First-principles data

formula, space group, case, functional, remark, result, measured
discandium carbide, "R3̄m, rhombohedral", -, r2SCAN, -, Debye characteristic temperature from elastic data 510.1 K, -
Al₇P₂As₃Sb₂, "R3m, rhombohedral", -, HSE06, -, calculated minimum direct band gap 1.331 eV, -
ordered In₀.₂₅Ga₀.₇₅N, "Pm, monoclinic", -, GW (G0W0 from r²SCAN), -, calculated band gap 2.20 eV, "In0.25Ga0.75N (alloy, P63mc): band gap 2.55 eV (film, 105 nm, 295 K, optical transmission)"
Pb₄CaTe₅, "I4/mmm, tetragonal", -, PET-OMat-S (machine-learned potential), -, bulk modulus 38 GPa, -
PtNiB2, Pmn21, -, r2SCAN, -, λ 0.502; conduction-electron mean free path at room temperature 4.691 nm, -
K2YBiSe3S, Pm, -, r2SCAN, -, mean atomic volume 29.0 A^3/atom, -
CuRhS₂, "R3̄m, rhombohedral", -, HISS, -, calculated band gap 2.23 eV, -
RuSbAs, "Pmn2₁, orthorhombic", -, MS1, -, formation energy -0.38 eV/atom, -
SnMoS₃Te, "P3m1, trigonal", -, HSE12s, -, calculated band gap 0.00 eV, -
Cd₂Ga₂O₅, "R3m, rhombohedral", -, DSH, -, calculated band gap 2.08 eV, -
HfSi₂GeO₈, "Cmm2, orthorhombic", at 3 GPa, r2SCAN, -, static dielectric constant κ 28.1, -
BaCaAu2Ag2, P-3m1, at 2 GPa, PBEsol, without LO-TO splitting, highest Γ-point phonon frequency 189 1/cm, -